formula, symmetry, case, experiment, method, result
SnGe2C, R3m, -, -, r²SCAN, a 3.781 Å; lattice parameter c 18.76 Å; mass density 5.918 g/cm^3; mean NN distance 2.164 Å; mean nearest-neighbour (NN) separation for germanium 2.186 Å
CoMnZrGe, F-43m, -, -, r²SCAN, a 6.002 Å; mass density 8.533 g/cm^3; mean NN distance 2.599 Å; average distance from Ge to its 8 nearest neighbors 2.599 Å
AlBN2, Cm, pressurized to 1.5 GPa, -, r2SCAN+rVV10, a 5.613 Å; b-axis lattice constant 2.706 Å; lattice parameter c 4.805 Å; mass density 3.080 g/cm^3; mean NN distance 1.582 Å; minimum first-shell coordination distance d_min of N 1.494 Å
ZnPtBa, P63/mmc, -, -, r²SCAN, a 4.446 Å; lattice parameter c 9.121 Å; mass density 8.461 g/cm^3; mean NN distance 2.856 Å
Al3P2As, I-4m2, +0.5% (001) biaxial strain, -, r²SCAN, a 3.937 Å; lattice parameter c 16.53 Å; mass density 2.823 g/cm^3; mean NN distance 2.394 Å; minimum first-shell coordination distance d_min of Al 2.384 Å; longest Al bond length in the first coordination shell 2.440 Å
ZrSiC2, P3m1, -2.4% (0001) biaxial strain, -, r²SCAN, a 3.297 Å; lattice parameter c 5.530 Å; mass density 4.571 g/cm^3; mean NN distance 1.946 Å; minimum first-shell coordination distance d_min of Si 1.859 Å; longest Si bond length in the first coordination shell 1.976 Å
BiSbAs2, R3m, -1% uniaxial strain along [1-100], -, r2SCAN+D3(BJ), a 3.988 Å; lattice parameter c 24.18 Å; mass density 7.139 g/cm^3; mean NN distance 2.733 Å; minimum first-shell coordination distance d_min of As 2.701 Å; longest As bond length in the first coordination shell 2.772 Å
Cu2AgSbTe4, I-42m, +1.5% (110) biaxial strain, -, r²SCAN, a 6.228 Å; lattice parameter c 12.40 Å; mass density 5.989 g/cm^3; mean NN distance 2.637 Å; minimum first-shell coordination distance d_min of Te 2.575 Å; longest Te bond length in the first coordination shell 2.843 Å
MnFr2I2Cl4, I4/mmm, -, -, r²SCAN, a 8.099 Å; lattice parameter c 9.555 Å; mass density 4.751 g/cm^3; mean NN distance 2.720 Å; minimum first-shell coordination distance d_min of Mn 2.280 Å; longest Mn bond length in the first coordination shell 2.280 Å
HgK2Se2, I4/mmm, -, -, PBEsol, a 4.703 Å; lattice parameter c 16.79 Å; mass density 3.907 g/cm^3; mean NN distance 2.775 Å
bismuthinite (Bi2S3), Pnma, -0.75% biaxial strain in the (100) plane, "Bi2S3 (Pnma): a = 11.322 Å (powder X-ray diffraction, on the paper's own axes); unstrained Bi2S3 (bismuthinite, Pnma): density = 6.8 g/cm³ (specific gravity of mineral)", r2SCAN+D3(BJ), a 11.44 Å; b-axis lattice constant 3.952 Å; lattice parameter c 10.99 Å; mass density 6.875 g/cm^3; mean NN distance 2.657 Å; minimum first-shell coordination distance d_min of S 2.615 Å
ordered Mg0.5Zn0.5Zr2, P4/mmm, -, -, PBEsol, a 3.024 Å; lattice parameter c 13.66 Å; mass density 6.043 g/cm^3; mean NN distance 2.979 Å; average distance from Zr to its 12 nearest neighbors 3.095 Å